Computed values

At the LAK level, LaAg2Al2 (I4/mmm) (at 3 GPa) shows an electronic DOS in a window of about ±0.2 eV centered on the Fermi energy of 0.536 states/eV per atom.

According to DD-RSH-CAM, Rb2KCl3 (P-3m1) has a calculated band gap of 8.71 eV.

At the DFT-PBEsol level, ordered HgSe0.25Te0.75 (Amm2) shows a V/N of 33.1 Å³ per atom.

According to SG4, SnSe2 (Fdd2) has a formation energy per atom of -0.28 eV atom⁻¹. Experimentally, SnSe2 (P-3m1) has a formation enthalpy of -120 kJ/mol, or -0.43 eV/atom (298 K, thermochemical tables).

At the HSE12s level, ordered Zr0.5Hf0.5Zn2 (F-43m) shows a V/N of 16.9 Å³ per atom.

According to DFT (r2SCAN), ScZrW4 (F-43m) (-0.75% biaxial strain in the (111) plane) has a frequency of the lowest Γ-point optical mode (negative values denote imaginary frequencies) of 135.2 cm^-1.

At the DFT-PBEsol level, Ag5Sn (R32) (+1.2% biaxial strain in the (10-10) plane) (remark: without LO-TO splitting) shows a maximum zone-center phonon frequency (no LO-TO splitting) of 158 cm^-1.

According to SCAN+rVV10, ScAl3O6 (P-6m2) has a calculated Eg^dir of 3.682 eV.

According to DFT (r2SCAN), NaRhS2 (R-3m) has a V/N of 21.2 Å³ per atom.

At the r2SCAN+SOC level, Zr6C3N2 (C2/m) shows a V/N of 13.9 Å³ per atom.

According to r2SCAN+D3(BJ), SrIn5Pd2 (Immm) has a V/N of 23.2 Å³ per atom.

According to rev-vdW-DF2, Ti3Pd (I4/mmm) has a mean magnitude of the group velocity on the Fermi surface of 1.836 10⁵ m/s.